formula & symmetry & case & observed & method & remark & result \\
\hline
ordered Hf$_{0.5}$Zr$_{0.5}$Si$_{0.5}$Ge$_{0.5}$ & Pm, no. 6 & - & - & DFT (r2SCAN) & doubtful: it includes the strain energy of another functional's geometry & formation energy from the elements -0.83 eV/atom \\
3R-tantalum disulfide & R3m, no. 160 & - & a = 3.32, c = 17.9 Å (3R); TaS2 (trigonal): density 7.1 g/cm³ (powder, pyknometric) & PBE+D3(BJ) & - & a-axis lattice constant 3.300 angstrom; unit cell dimension c 17.87 angstrom; mass per unit volume 7.245 g cm⁻³; ⟨d$_{NN}$⟩ 2.466 angstrom \\
iron(II) selenide & P4/nmm, no. 129 & +1.5% [110] uniaxial strain & unstrained FeSe (P4/nmm): a = 3.769, c = 5.516 Å (powder, 300 K, synchrotron X-ray diffraction), density 6.78 g/cm³ & rev-vdW-DF2 & doubtful & a-axis lattice constant 3.670 angstrom; unit cell dimension c 5.425 angstrom; mass per unit volume 6.127 g cm⁻³; ⟨d$_{NN}$⟩ 2.301 angstrom; d$_{min}$(Se–first shell) 2.301 angstrom; longest Se bond length in the first coordination shell 2.301 angstrom \\
beta-mercury sulfide & - & - & HgS (cinnabar, P3121): bulk modulus 19.4 GPa (diamond-anvil powder XRD) & DFT (PBE) & - & bulk modulus K 51 GPa \\
GeTiO$_{4}$ & P312, no. 149 & (0001) biaxial strain, ε$_{∥}$ = +1%, ε$_{⊥}$ = 0 & - & DFT (PBEsol) & - & effective mass of electrons 1.91 m₀ \\
face-centered cubic Hg & Fm-3m & - & Hg (A10, R-3m): density 14.24 g/cm³ (solid, X-ray) & DFT (PBE) & - & mass per unit volume 10.73 g cm⁻³ \\
ordered Sn$_{0.5}$Si$_{0.5}$O$_{2}$ & F$\bar{4}$3m, no. 216 & - & - & DFT (r2SCAN) & - & polycrystalline Poisson's ratio ν (Hill average) 0.405; longitudinal wave speed c$_{L}$ in a polycrystal 7.511 km/s; polycrystalline shear wave velocity 2.998 km/s; Debye temperature Θ$_{D}$ from the average sound velocity 359.8 K \\
Cr$_{2}$YRbO$_{6}$ & P4/mmm, no. 123 & -1.2% [100] uniaxial strain & - & DFT (PBE) & - & calculated E$_{g}$ 0.00 eV \\
AlGa$_{2}$ScO$_{6}$ & R3, no. 146 & 54% unlike-species pairs, R3 ordering & - & DFT (PBE) & - & effective mass of electrons 0.37 m₀ \\
ordered In$_{0.5}$Sc$_{0.25}$Al$_{0.25}$N & Pm, no. 6 & +3% (100) biaxial strain & - & PET-OMAD-S (machine-learned potential) & - & cell volume per atom 14.4 Å³ per atom \\
hexagonal NiSe & P63/mmc & - & - & SevenNet-0 (machine-learned potential) & doubtful: it includes the strain energy of another functional's geometry & relative energy vs. the P4/nmm polymorph -6.08 meV per atom \\
Ni$_{6}$FeMn & P4/mmm, no. 123 & - & - & WC & - & magnetic moment per atom 1.19 μB per atom \\
alpha-MgH2 & P42/mnm & - & formation enthalpy -74.48 kJ/mol & PET-OMAD-S (machine-learned potential) & - & formation energy from the elements -0.21 eV/atom \\
GeSSe & - & two-dimensional crystal & - & DFT (PBE) & doubtful: the smearing may have much effect on the result & in-plane ⟨Y$_{2D}$⟩ 54.57 N/m \\
ScInO$_{3}$ & P3m1, no. 156 & - & - & DFT (PBEsol) & - & bulk modulus K 152 GPa \\
ordered AlP$_{0.5}$As$_{0.5}$ & R3m, no. 160 & - & - & GFN1-xTB (tight binding) & - & C$_{44}$ 29.42 GPa; polycrystalline Poisson's ratio ν (Hill average) 0.290; empirical Vickers hardness estimate 5.071 GPa; longitudinal wave speed c$_{L}$ in a polycrystal 6.056 km/s; polycrystalline shear wave velocity 3.295 km/s; Debye temperature Θ$_{D}$ from the average sound velocity 393.8 K \\
thorium monosilicide & P6$_{3}$/mmc, no. 194 & -3% [0001] uniaxial strain & - & DFT (PBEsol) & - & lowest optical-branch frequency at the BZ center (negative for an imaginary mode) -47.84 1/cm \\
MnFeBr4 & - & sheet, +1% uniaxial strain in its plane, at right angles to a shortest lattice vector & - & DFT (r2SCAN) & - & magnetic moment per atom 1.50 μB per atom \\
Ni$_{3}$Pt & Pmmm, no. 47 & uniaxial ε_[010] = +2.4%, ε$_{⊥}$ = 0 & - & PET-OMat-S (machine-learned potential) & - & E(ε) − E(0) 5.424 meV per atom; uniaxial stress σ (positive in tension) 5.934 GPa \\
SnPbSe$_{3}$ & R3m, no. 160 & - & - & rev-vdW-DF2 & - & electronic density of states near the Fermi level (within about 0.2 eV) 0.288 states/eV per atom \\
defect chalcopyrite zinc gallium selenide & - & -1% (001) biaxial strain & - & DFT (PBEsol) & - & strain along the (001) plane normal 0.972 % \\
MoZn$_{3}$N$_{4}$ & Pm, no. 6 & - & - & WC & - & total-energy difference E − E(ordered Pmn21) 162.8 meV per atom \\
Fe$_{3}$O$_{5}$ & Amm2, no. 38 & +3% [010]/[100] shear strain & - & DFT (PBE) & - & ⟨d$_{NN}$⟩ 1.882 angstrom; d$_{min}$(O–first shell) 1.822 angstrom; longest O bond length in the first coordination shell 2.115 angstrom \\
ZrCl & - & sheet & - & DFT (PBEsol) & - & electronic density of states near the Fermi level (within about 0.2 eV) 0.256 states/eV per atom \\
Sn$_{2}$KRbO$_{3}$ & R$\bar{3}$m, no. 166 & +0.5% (0001) biaxial strain & - & DFT (PBEsol) & - & a-axis lattice constant 6.126 angstrom; unit cell dimension c 14.35 angstrom; mass per unit volume 4.380 g cm⁻³; ⟨d$_{NN}$⟩ 2.332 angstrom; d$_{min}$(O–first shell) 2.058 angstrom; longest O bond length in the first coordination shell 2.058 angstrom \\
ordered Sn$_{0.125}$Si$_{0.875}$C & P3m1, no. 156 & - & - & DFT (r2SCAN) & - & cell volume per atom 11.0 Å³ per atom \\
GaScMgO$_{4}$ & R3m, no. 160 & (0001) biaxial strain, ε$_{∥}$ = +3%, ε$_{⊥}$ = 0 & - & DFT (PBEsol) & - & m$_{h}$* (harmonic average over directions) 1.492 m₀; E(ε) − E(0) 22.61 meV per atom; average of the two in-plane principal stresses (tension taken as positive) 10.27 GPa \\
In$_{2}$Sc$_{2}$YN$_{5}$ & Imm2, no. 44 & -2% (001) biaxial strain & - & DFT-LDA & - & cell volume per atom 11.7 Å³ per atom \\
ordered Sn$_{0.5}$Ge$_{1.5}$SiN$_{4}$ & Pm, no. 6 & +6.75% [001]/[010] shear strain & - & DFT (PBEsol) & doubtful & m$_{h}$* (harmonic average over directions) 1.851 m₀ \\
MoTiSnSe$_{6}$ & Cm, no. 8 & - & - & rev-vdW-DF2 & - & mass per unit volume 6.025 g cm⁻³; ⟨d$_{NN}$⟩ 2.583 angstrom; a-axis lattice constant 13.80 angstrom; b lattice parameter 3.502 angstrom; unit cell dimension c 8.679 angstrom; conventional unit-cell parameter β 104.6 degrees \\
NiTiSi$_{2}$ & P4/mmm, no. 123 & +1% [001] uniaxial strain & - & DFT (PBEsol) & - & cell volume per atom 12.5 Å³ per atom \\
MgSnO$_{2}$ & P4mm, no. 99 & - & - & PBE+D3(BJ) & - & effective mass of electrons 0.50 m₀ \\